Formula, Space group, Case, Functional, Result, experimental value
CuMn2S4Sc, No. 123, pressurized to 8 GPa, PBE, volume 14.8 Å³/atom, -
TaNbC2, R-3m, -, r2SCAN, volume 11.2 Å³/atom, -
TiP-type CMo, -, same cell size and shape as MoN, PBEsol, density of states within about 0.2 eV of the Fermi level 0.325 states/eV per atom, -
AsGdP2, No. 12, -, PBE+U, largest spin moment on one atom 6.920 μB, -
GaAlP2, P3m1, +1% uniaxial strain along [0001], r2SCAN, volume 20.6 Å³/atom, -
wurtzite ZnTe, P63mc, -, LDA, elastic constant C33 110.5 GPa; elastic constant C44 20.79 GPa; Poisson's ratio (Hill average) 0.303; longitudinal speed of sound in a polycrystal 3.902 km/s; transverse speed of sound in a polycrystal 2.073 km/s; elastic Debye temperature 229.9 K, "ZnTe (F-43m): Poisson's ratio = 0.3, longitudinal speed of sound = 3.8 km/s (298 K), Debye temperature = 220 K (from elastic constants, from measured elastic constants)"
Li2TaAsO6, R3, -, PET-OMat-S (machine-learned potential), shear modulus (Hill average) 118.2 GPa; Young's modulus (Hill average) 281.5 GPa; elastic constant C11 282.1 GPa; elastic constant C12 45.10 GPa; elastic constant C13 102.7 GPa; elastic constant C33 318.0 GPa, -
Hg2Zn2S3Se, P3m1, -, r2SCANh, theoretical band gap 0.70 eV, -
Cd3SeTe2, P-3m1, -, PBEsol, lattice constant a 4.139 Å; lattice constant c 10.31 Å; density 7.287 g/cm³; mean distance to the nearest neighbour 2.918 Å, -
CdSSeSn, No. 123, pressurized to 4 GPa, PBE, change in volume -5.888 %, -
MoS3SeW, No. 156, -, PBE+D3(BJ), energy of formation -0.89 eV/atom, -
AlGaIn2N4, No. 156, (0001) in-plane biaxial strain of +1%, MS2, hole mass (harmonic mean over directions) 0.280 m_e, -